In the lab, MoSe2 (P63/mmc) shows a formation enthalpy of -234.2 kJ/mol (powder, 298.15 K, fluorine-combustion calorimetry). At the HSE06 hybrid DFT level, MoSe2 (molybdenum diselenide) (space group Pa-3) shows an E_form of -0.35 eV/atom. At the DFT (PBEsol) level, TiNb3Hf2C6 (space group C2/m) shows an E_form of -0.82 eV/atom. At the BEEF-vdW level, Sc2Co4MgZn (space group Amm2) shows an E_form of -0.14 eV/atom. At the r2SCAN meta-GGA level, Zn3Mg2S4O (space group C2) shows an E_form of -1.40 eV/atom. According to DFT (PBEsol), Pt6PdNiGe4 (space group Pm) (remark: doubtful: it relaxed to a cell whose proportions differ from the given one's by over 8%) has an E_form of -0.38 eV/atom. According to MS-B86bl, NbTiHfSi6 (space group Imm2) (remark: doubtful: it includes the strain energy of another functional's geometry) has an E_form of -0.34 eV/atom. According to optB86b-vdW, WMgCa2N4 (space group Pmn21) (remark: doubtful: it includes the strain energy of another functional's geometry) has an E_form of -1.16 eV/atom. At the DFT-LDA level, SrCaIn2Al2Te4Se4 (space group P2) (remark: doubtful: it includes the strain energy of another functional's geometry) shows an E_form of -0.93 eV/atom.